Computed values

crystal; space group; system; measured; functional; theoretical smallest direct gap [eV]
WO3; Cmcm; -; WO3 (P21/c): smallest direct gap 3.5 eV (direct optical gap, photoelectrochemical); DFT-LDA; 1.024
MoSeTe; P63mc; -; -; r2SCAN+rVV10; 1.308
ZrLi8O6; R-3; -; -; r2SCAN meta-GGA; 5.807
Cd3SeTe2; P3m1; at 6 gigapascals; -; HSE06@PBE; 1.216
Bi2O2Se; R-3m; -; -; PBE+D3; 1.446
Zr3Ge3N8; R3; (0001) biaxial strain, ε = +2%; -; HSE06@PBE; 3.279
K5AgTe3; P-62m; at 2 GPa; -; r2SCANh; 2.035
In2GeSiO7; Cm; -1% biaxial strain in the (001) plane; -; PBE+D3; 2.635
GaIn7P6As2; Pm; -; -; DFT-LDA; 0.328
W2S3Se; -; nanosheet, uniaxial ε = +1% along the shortest lattice translation; -; DFT-LDA; 1.789
AlN; Fm-3m; -; AlN (F-43m): smallest direct gap 5.93 eV (film, spectroscopic ellipsometry); GW (G0W0@PBE); 7.169
SnZrSr2O6; I4/m; (100) biaxial strain, ε = +0.75%; -; DFT (PBEsol); 4.001
SnSc2Se4; -; sheet; -; DFT (PBE); 0.867
zinc-blende GaP; -; -; smallest direct gap 2.9 eV (extrapolated to 0 K, photoconductivity); vdW-DF-cx; 1.711
fluorite CeO2; -; -; smallest direct gap 3.27 eV (cubic fluorite, powder, UV-vis absorption); RPBE; 1.879
wurtzite ZnSe; P63mc; -; band gap 2.8 eV (wurtzite, 300 K, direct); HSE06@PBE; 2.165